Simulation summary

orthorhombic Sr2SI2 (Ibam) | MACE-MPA-0 (machine-learned potential) (remark: without LO-TO splitting) | highest phonon wavenumber at q = 0 (without LO–TO splitting) 278 1/cm
cubic WRbO3 (Pm-3m) | r2SCAN+D3(BJ) | mean atomic volume 12 Å3/atom
cubic potassium iron(II) fluoride (KFeF3) (Pm-3m) | MACE-MPA-0 (machine-learned potential) (remark: not the ground state) | mean atomic volume 15 Å3/atom [expt.: volume 13.98 Å³/atom (diffraction)]
Fe2P-type barium chloride, [11-20] axis strained uniaxially by -1% | GGA-PBEsol | hole eff. mass (directional harmonic avg.) 1.084 mₑ | total energy per atom referenced to zero strain 0.353 meV/atom | σ (uniaxial, tension positive) -0.408 GPa
rhombohedral ordered In0.4Ga0.4Al0.2As (R3m), ordering with R3m symmetry, 29% of pairs unlike | GGA-PBEsol | unit-cell parameter a 4.125 Å | lattice constant c 50.57 Å | D_calc 5.151 g/cm^3 | ⟨d_NN⟩ 2.484 Å
thallium bromide (TlBr), sheet, both in-plane lattice constants changed by +0.8% | PET-OMAD-S (machine-learned potential) | lowest optical phonon frequency at Γ (imaginary shown as negative) 20.15 1/cm
monoclinic zirconium germanate (ZrGeO4) (C2/m) | r²SCAN | formation energy -2.7 eV/atom
MoNbS3Se, sheet, uniaxial ε = +1.5% along the shortest lattice translation | r2SCAN+rVV10 | electronic density of states near the Fermi level (within about 0.2 eV) 0.402 states/eV per atom